Computed values

PBEsol gives Sc4Ag2ZnAl (space group R-3m) (remark: without LO-TO splitting) a top optical phonon of 280 cm-1.
PET-OMat-S+D3(BJ) (machine-learned potential) gives monoclinic C5H5Cl3Ti (space group P21/m) (external pressure of 1.5 GPa) a volume of 12.6 Å³/atom. Experimentally, C5H5Cl3Ti (P21/m) at ambient pressure has a volume of 14.71 Å³/atom (296 K, diffraction).